Calculations on tetragonal Sc2SiSe (#141) with r²SCAN, with independent particles yield a film's extinction coefficient k at 193 nm of 1.70 and a film's refractive index n at 193 nm of 1.82. Calculations on triclinic Li5Ti2V3O10 (#2) with r²SCAN+U yield an energy of formation of -2.66 eV/atom. Calculations on the (110) face of cubic AcGaO3 (#221) with r²SCAN yield a surface energy of 1.41 J/m2. Calculations on Cd5Ga2Se8 (I-4m2) with r²SCAN+rVV10 yield an energy of formation of -0.70 eV/atom. With r²SCAN, we obtain for fcc Ti (remark: the magnetic order is undecided) a net moment of 0.00 μB/atom. With Boltzmann equation in r²SCAN+U, we obtain for MgV4O10 (Amm2) (temperature: 300) a mean width of the phonons, as a share of their frequency, at 300 K by the Boltzmann equation in r2SCAN+U of 4.50 % and a share of the lattice thermal conductivity that is tunnelling between modes at 300 K by the Boltzmann equation in r2SCAN+U of 16.00 %. With optB86b-vdW, we obtain for Sn2Te3 (P-3m1) an energy of formation of -0.21 eV/atom. As measured, Cu2S (orthorhombic) has a formation enthalpy of -79.5 kJ/mol, or -0.275 eV/atom (298 K). Calculations on Cu2S (P43212) with HSE06 yield an energy of formation of -0.28 eV/atom. Calculations on orthorhombic SrCa2Ir (#63) with r²SCAN yield a density of 4.80 g/cm³, an energy above competing phases of 26 meV/atom, a cohesive energy of 3.54 eV/atom and a states at Fermi level of 0.55 per eV per atom. Calculations on monoclinic Sr2MgAg2 (#15) with r²SCAN yield a density of 4.69 g/cm³, an energy above competing phases of 10 meV/atom, a cohesive energy of 2.45 eV/atom and a states at Fermi level of 0.54 per eV per atom. With Boltzmann equation in the hybrid HSE06, we obtain for rhombohedral CdSnF6 (#148) (temperature: 300) (remark: relaxed again to an a axis 8% longer than its try's) a mean lattice thermal conductivity at 300 K by the Boltzmann equation in HSE06 of 1.27 W/(m K), a lattice thermal conductivity in HSE06 at 300 K in the worst direction of 1.17 W/(m K), a ratio of the lattice thermal conductivity in HSE06 at 300 K in the best direction to that in the worst of 1.25, a mean width of the phonons, as a share of their frequency, in HSE06 at 300 K of 7.4 % and a share of the lattice thermal conductivity that is tunnelling between modes at 300 K by the Boltzmann equation in HSE06 of 25.92 %. Calculations on rhombohedral CaZr(BO3)2 (#148) with HSE06 yield a computed least direct gap of 6.27 eV and a computed band gap with spin-orbit coupling of 6.27 eV. With r²SCAN, we obtain for Si2BP (I-42d) a shear modulus of 106 GPa and a Young's modulus of 247 GPa. With r²SCAN, we obtain for Zr3ON (R-3) a shear modulus of 112 GPa and a Young's modulus of 283 GPa. Calculations on monoclinic Lu2CoGe2 (#12) with r²SCAN yield a bulk modulus of 103 GPa. Calculations on orthorhombic Y3PtO (#63) with Eliashberg theory (on r²SCAN's linear response, with PBEsol's spin-orbit correction) yield a Sommerfeld coefficient γ in r2SCAN, with any correction for spin-orbit coupling of 11.99 mJ/(mol K²), a superconducting temperature by anisotropic Eliashberg theory in r2SCAN, with any correction for spin-orbit coupling of 1.3 K, an electron-phonon coupling λ of 0.54, a superconducting temperature by isotropic Eliashberg theory of 1.1 K, a spread of the superconducting gap over the Fermi surface in r2SCAN, with any correction for spin-orbit coupling of 64 % and a London penetration depth without defects in r2SCAN, with any correction for spin-orbit coupling of 105 nm. In experiments on LiHgPO4 (P-421m), the volume is 12.14 Å³/atom (293 K, diffraction). With r²SCANh, we obtain for orthorhombic LiHgPO4 (#62) a volume of 11.9 Å³/atom. In the lab, Zn0.8Mg0.2O (alloy, Fm-3m) shows a smallest direct gap of 4.73 eV (film, abstract says band gap). Calculations on MgZn4O5 (P3m1) with HSE06 yield a computed least direct gap of 2.71 eV, a density of 5.10 g/cm³ and an energy above competing phases of 17 meV/atom. Calculations on cubic Ag4(SO4)Se (#198) with r²SCAN yield a bulk modulus of 51 GPa. Calculations on SrZn4Ge2 (Cmmm) with r²SCAN yield an energy of formation of -0.26 eV/atom. With r²SCAN+rVV10, we obtain for La4HgTe3 (Pm-3m) an energy of formation of -1.53 eV/atom. Calculations on orthorhombic LaCu2Ga5 (#71) with isotropic Eliashberg theory in r²SCAN yield a superconducting temperature by isotropic Eliashberg theory of 0.4 K. With r²SCAN, we obtain for the (010) face of orthorhombic Ba4Cu3Mn2O4S4 (#72) a surface energy of 0.68 J/m2. With r²SCAN, we obtain for tetragonal Pd5GaAs (#123) a volume of 15.4 Å³/atom.